SnCu in P2₁/m, No. 11
functional: SevenNet-l3i5 (machine-learned potential)
volume per atom: 19.0 Å^3/atom
experimental value: SnCu (P63/mmc): volume 19.33 Å³/atom (diffraction)